| Crystal | Symmetry | Case | Theory | Result | experiment |
|---|---|---|---|---|---|
| Ag3In | #59 | - | r2SCAN | cell volume per atom 18.4 A^3/atom | Ag3In (Pm-3m): volume 17.79 Å³/atom (diffraction) |
| As2SSc6 | #12 | (010) facet, thickness t = 7.4 Å | r2SCAN | work function 3.17 eV | - |